DFT results

r2SCAN meta-GGA predicts that Mn₃Fe₃Ga₂ [P-4m2] has a bulk modulus K of 115 GPa. r2SCAN meta-GGA predicts that a (111)-oriented Fe₂Ni₅Ga surface [Cmmm] has a surface energy per unit area of 2.2 J/m2. RPBE gives the (0001) surface of Lu2Zn17 [R-3m] (remark: relaxed again to a volume 9% larger than its try's) a RPBE-calculated nitrogen adsorption energy ΔE_N* of -0.56 eV. r2SCAN meta-GGA predicts that Ca₃Ni₄B₄N₃ [I4/mmm] has a modulus of elasticity in shear of 84 GPa and a modulus of elasticity of 212 GPa. r2SCAN meta-GGA predicts that the (001) surface of Ba3SrCa2W2O12 [P1] (remark: may be polar) has a surface energy per unit area of 1.8 J/m2. r²SCAN+rVV10 predicts that LaIr₂B₂ [Fddd] has a volume of 15 Å³/atom. r2SCAN meta-GGA gives a (310)-oriented HfGe₂O₆ surface [Pbcn] a surface energy per unit area of 1.4 J/m2. HSE06 hybrid DFT predicts that polar orthorhombic ZrO₂ has a calculated Eg (direct) of 5.63 eV and a calculated band gap with SOC of 5.48 eV. Experiment gives ZrO2 (monoclinic, P21/c) a smallest direct gap of 5.3 eV (electron energy loss spectroscopy). Experiment gives ZrO2 (phase not stated) a band gap of 5.8 eV (gate oxide). r2SCAN meta-GGA gives a (0001)-oriented Pt₃Bi₄Te₂ surface [P31m] (remark: on the Bi side of (0001), O nearest to Bi, H to Pt) a ΔE‡_diss(H₂O*, r²SCAN) of 1.42 eV, a r²SCAN barrier height Eb for dissociative chemisorption of gaseous H₂O of 1.29 eV and a r²SCAN transition state energy for dissociative chemisorption of H₂O of 1.294 eV. r2SCAN meta-GGA gives Pt₂Si₂Sb [P6₃/mmc] a volume of 18 Å³/atom. r²SCAN+rVV10 predicts that Tl₃NbSe₄ [I-43m] has a modulus of elasticity in shear of 8 GPa and a modulus of elasticity of 21 GPa. r2SCAN meta-GGA gives a (10-14)-oriented CaY₂O surface [R-3m] a work function Φ of 3.1 eV.